C4H11NO4 (P21): calculated and measured properties

Volume. In the lab it is 7.71 Å³/atom (103 K, diffraction). Calculations give 7.39 Å³/atom with r²SCAN+rVV10.